Crystal; Symmetry; Case; experiment; Method; Remark; Result
orthorhombic strontium hafnium titanium oxide (Sr2HfTiO6); Pmm2, No. 25; sheared by +3% between the [010] and [100] axes; -; PET-MAD-S 1.6 (machine-learned potential); -; "strain energy per atom 3.398 meV/atom; shear stress component 2.787 GPa"
MnGeO3; R3c; at 10 GPa; -; mBJ; not the ground state; magnetic moment 1.00 μB per atom
trigonal W2Mo2S7Se; P3m1, No. 156; -; -; DFT (LDA); doubtful: it includes the strain energy of another functional's geometry; ΔH_f -1.00 eV per atom
Hf9WCr3As; P63/mmc; -; -; DFT-PBE; -; max. atomic spin moment m_s 0.000 μB
SnGe; F-43m; -; -; DFT (LDA); -; atomic volume 27.6 Å^3/atom
rhombohedral Cd2PI; R3m, No. 160; uniaxial [1-100] strain of +3%, laterally clamped; -; DFT (LDA); -; "strain energy per atom 6.477 meV/atom; σ (uniaxial, tension positive) 2.279 GPa"
trigonal aluminum indium nitride (AlInN2); P3m1, No. 156; -; -; DFT (LDA); -; atomic volume 12.6 Å^3/atom
B1 indium mononitride; -; +0.8% axial strain in the [001] direction; unstrained InN (P63mc): volume 15.39 Å³/atom (diffraction); DFT-PBE; -; atomic volume 13.1 Å^3/atom
orthorhombic zirconium titanium nitride (ZrTi3N4); Cmmm, No. 65; (001)-plane biaxial strain: +0.8%; -; GFN1-xTB (tight binding); -; "strain energy per atom 1.883 meV/atom; direction-averaged in-plane stress σ_ip (positive for tension) 3.462 GPa"
monoclinic magnesium zinc tungsten oxide (MgZnW2O8); P2, No. 3; -; -; DFT (LDA); -; theoretical direct band gap 3.099 eV
cubic cesium silver titanium fluoride (Cs2AgTiF6); Fm-3m, No. 225; at a pressure of 3 GPa; -; PET-OMat-S (machine-learned potential); -; atomic volume 17.5 Å^3/atom
orthorhombic magnesium zinc selenide (MgZnSe2); Pmn21, No. 31; -; -; DFT-PBEsol; -; ΔH_f -0.93 eV per atom